{"formula": "hcp metallic lithium", "sg": "P63/mmc, no. 194", "expt.": "volume = 21.34 Å³/atom (78 K, diffraction)", "xc": "r²SCAN", "volume [Å3/atom]": 21.0}